{"formula": "cubic barium titanate", "xc": "GW (G0W0 from PBE)", "remark": "doubtful: the step to a band edge, which was taken from another method's bands, may not hold here", "calculated band gap [eV]": 3.04, "experiment": "band gap = 3.41 eV (thermal gap from high-temperature equilibrium conductivity (above 600 C), conductivity minimum vs PO2)"}
{"formula": "PbGa2O4", "sg": "#9", "xc": "PBE0@PBE", "calculated band gap [eV]": 5.49}
{"formula": "RuNi", "sg": "#123", "case": "on the lattice of RuIr", "xc": "r2SCAN", "remark": "doubtful", "frequency of the lowest Γ-point optical mode (negative values denote imaginary frequencies) [1/cm]": 129.1}
{"formula": "GaSc2B3Sb6", "sg": "P3m1", "xc": "r2SCAN", "V/N [Å³ per atom]": 23.0}
{"formula": "In2GaAs2Sb", "sg": "#156", "xc": "PET-OMAD-S (machine-learned potential)", "V/N [Å³ per atom]": 28.5}
{"formula": "Ag3In3GaSb", "sg": "Pm", "xc": "revPBE", "electronic density of states near the Fermi level (within about 0.2 eV) [states/eV per atom]": 0.347}
{"formula": "PbB2SnO6", "sg": "#148", "xc": "PW91", "frequency of the lowest Γ-point optical mode (negative values denote imaginary frequencies) [1/cm]": 83.35}
{"formula": "FeZnAsCl", "sg": "Cm", "xc": "PBE+D3(BJ)", "average Fe-site bond length (4 nearest neighbors) [angstrom]": 2.427}
{"formula": "wurtzite indium phosphide", "xc": "r²SCAN+D3(BJ)", "calculated band gap [eV]": 1.16, "experiment": "InP (P63mc): band gap = 1.42 eV (nanostructure, 300 K, photoluminescence)"}
{"formula": "In3GaBi4", "sg": "#8", "case": "on the lattice of In3GaSb4", "xc": "PBE", "remark": "doubtful", "electronic density of states near the Fermi level (within about 0.2 eV) [states/eV per atom]": 0.075}
{"formula": "LiInNCl", "sg": "#160", "xc": "optB88-vdW", "V/N [Å³ per atom]": 16.3}
{"formula": "LaTi2ScO6", "sg": "#8", "xc": "PBE", "electronic density of states near the Fermi level (within about 0.2 eV) [states/eV per atom]": 0.368}
{"formula": "HfMoN2", "sg": "P-6m2", "case": "+1.6% biaxial strain in the (10-10) plane", "xc": "MACE-MPA-0 (machine-learned potential)", "strain energy [meV per atom]": 9.322, "average of the two in-plane principal stresses (tension taken as positive) [GPa]": 8.262}
{"formula": "HfGe5N8", "sg": "#166", "xc": "PW91+SOC", "calculated lowest direct band-gap energy E_dir [eV]": 1.110}
{"formula": "LaYLu2O6", "sg": "#6", "xc": "r2SCAN", "remark": "doubtful: the result may have an error that comes from the set-up or the analysis", "first-shell Lu bond distance (max.) [angstrom]": 2.549}
{"formula": "alpha-quartz silica", "xc": "revPBE", "V/N [Å³ per atom]": 13.8, "experiment": "volume = 12.55 Å³/atom (diffraction)"}